Simulation summary

Crystal & Symmetry & System & Theory & Remark & Result & experimental value \\
\hline
NiPd$_3$Si$_8$ & Pmmm & - & MACE-MPA-0 (machine-learned potential) & - & V/N 15.7 Å3/atom & - \\
LuLaO$_2$S & P3m1 & - & SevenNet-l3i5 (machine-learned potential) & - & formation enthalpy -2.79 eV/atom & - \\
cubic SrSnO3 & Pm-3m & - & PBE & - & V/N 13.9 Å3/atom & SrSnO3 (Pnma): volume 13.13 Å³/atom (diffraction) \\
Cs2LiYCl6 & P4/mmm & P4/mmm order with 67% unlike pairs & r2SCAN & - & energy difference ΔE with respect to the Fm-3m ordered configuration 43.55 meV per atom & - \\
InLiO$_2$ & I4$_1$/amd & +1.2% biaxial strain parallel to (001) & PET-MAD-S 1.6 (machine-learned potential) & - & V/N 11.0 Å3/atom & - \\
Ga$_2$In$_3$Pt$_3$ & Pmm2 & - & PET-OMat-S (machine-learned potential) & without LO-TO splitting & highest phonon wavenumber at q = 0 (without LO–TO splitting) 232 cm-1 & - \\
AlLaPAs & P3m1 & cell parameters taken from InAlPAs & PBEsol & - & mean nearest-neighbor separation 2.442 Å; average distance from the La site to its 4 nearest neighbors 2.727 Å & - \\
ZnSiN2 & P3m1 & at 5 GPa & LAK & - & theoretical minimum direct energy gap 1.627 eV & - \\
NiAs-type SnPt & P6$_3$/mmc & uniaxial [0001] strain of -1.5%, laterally clamped & PBEsol & - & near-Fermi-level density of states (DOS, window half-width ≈ 0.2 eV) 0.358 states/eV per atom; avg. Fermi velocity v$_F$ 10.24 10⁵ m/s; total energy per atom referenced to zero strain 4.765 meV per atom; tension-positive uniaxial stress -5.101 GPa & - \\
SnAgCe & P6$_3$mc & - & r2SCAN & doubtful: it includes the strain energy of another functional's geometry & formation enthalpy -0.56 eV/atom & - \\
Cu$_7$NaO$_4$ & C2/m & - & PBE & - & minimum distance from Cu to its nearest neighbors 1.830 Å; d$_{max}$ from Cu to its first coordination shell 1.885 Å & - \\
BiLiO$_3$ & P2$_1$/c & cell parameters taken from LiNbO$_3$ & PET-MAD-S 1.6 (machine-learned potential) & without LO-TO splitting & highest phonon wavenumber at q = 0 (without LO–TO splitting) 770 cm-1 & - \\
delta-NbN & - & 9 GPa & PBE & - & elastic stiffness constant C$_{44}$ 87.12 GPa; ν (Hill average) 0.315; longitudinal sound velocity v$_l$ (polycrystalline) 8.022 km s⁻¹; transverse sound velocity v$_t$ of the polycrystalline aggregate 4.167 km s⁻¹; Debye temperature derived from elastic moduli 634.2 K & NbN (Fm-3m) at ambient pressure: C44 117 GPa (295 K, neutron scattering), Poisson's ratio 0.26 (sound velocity), Debye temperature 363 K (calorimetric, heat capacity); NbN (hexagonal epsilon-NbN, P63/mmc) at ambient pressure: longitudinal speed of sound 8.77 km/s (ceramic, 300 K, ultrasonic interferometry), transverse speed of sound 4.91 km/s (ceramic, 300 K, ultrasonic interferometry) \\
ScLu$_3$N & Pm-3m & 1.5 GPa & PBEsol & - & near-Fermi-level density of states (DOS, window half-width ≈ 0.2 eV) 1.235 states/eV per atom & - \\
WO$_3$ & Im-3 & applied [001]–[110] shear of +3.6% & PBE & - & total energy per atom referenced to zero strain 3.864 meV per atom; shear stress τ 2.464 GPa & - \\
IrRh & P4/mmm & - & r2SCAN & doubtful & energy difference ΔE with respect to the Pmmm ordered configuration -0.917 meV per atom & - \\
CdSnSe$_2$ & R-3m & - & r2SCAN & - & volumetric mass density 6.402 g/cm3; mean nearest-neighbor separation 2.903 Å; length of lattice vector a 4.166 Å; unit-cell parameter c 20.14 Å; average distance from the Cd site to its 6 nearest neighbors 2.872 Å & - \\
FeLaO$_2$S & P4/mmm & - & SevenNet-l3i5 (machine-learned potential) & - & min. optical phonon freq. at Γ (imag. as negative) -178.0 cm-1 & - \\
MgS & P6$_3$mc & 6 GPa & HSE06@PBE & - & theoretical electronic band gap 4.92 eV & - \\
corundum-type Ga$_2$O$_3$ & - & - & PBE & - & formation enthalpy -1.81 eV/atom & Ga2O3 (C2/m): formation enthalpy -259.9 kcal/mol (298 K) \\
Ta$_2$ZrN$_3$ & C2/m & 10 GPa & optB88-vdW & - & near-Fermi-level density of states (DOS, window half-width ≈ 0.4 eV) 0.375 states/eV per atom & - \\
wurtzite Si$_{0.5}$Ge$_{0.5}$ & P6$_3$mc & - & PBE & - & V/N 22.1 Å3/atom & - \\
Sn$_4$Cd$_2$HfCa & P4/mmm & - & rev-vdW-DF2 & doubtful & near-Fermi-level density of states (DOS, window half-width ≈ 0.2 eV) 0.502 states/eV per atom & - \\
GaCo$_2$LiO$_4$ & C2/m & +3% biaxial strain parallel to (001) & PBEsol & - & length of lattice vector a 11.33 Å; cell parameter along the b axis 2.911 Å; unit-cell parameter c 4.957 Å; volumetric mass density 5.524 g/cm3; mean nearest-neighbor separation 1.958 Å; minimum distance from Li to its nearest neighbors 2.111 Å & - \\
Zn$_4$Mn & Im-3m & ε_[001] = +2%, uniaxial & PBEsol & not the ground state; doubtful & total magnetic moment per atom 0.00 Bohr magnetons per atom & - \\
α-quartz SiO2 & P3221 & +2% uniaxial strain along [0001] & Vashishta (force field) & - & V/N 12.7 Å3/atom & unstrained SiO2 (P3221): volume 13.03 Å³/atom (diffraction) \\
AlGa$_2$In$_3$As$_6$ & Cm & - & r2SCAN & doubtful: the gap is so narrow that the bands may be inverted & electron effective mass 0.03 m0 & - \\
GeSi3O8 & C2/m & -2.4% biaxial strain in the (001) plane, other dimensions held & SevenNet-0 (machine-learned potential) & - & min. optical phonon freq. at Γ (imag. as negative) 208.8 cm-1 & - \\
TiBiFe2O6 & R3 & - & PBEsol & - & total magnetic moment per atom 0.02 Bohr magnetons per atom & - \\
ScInN2 & P4/mmm & +1.12% shear strain between [100] and [001] & WC & - & total energy per atom referenced to zero strain 0.605 meV per atom; shear stress τ 1.446 GPa & - \\
Co3Pd & Pmmm & - & MACE-MPA-0 (machine-learned potential) & - & formation enthalpy 0.06 eV/atom & - \\
SiSn & P-3m1 & - & revPBE & - & V/N 28.1 Å3/atom & - \\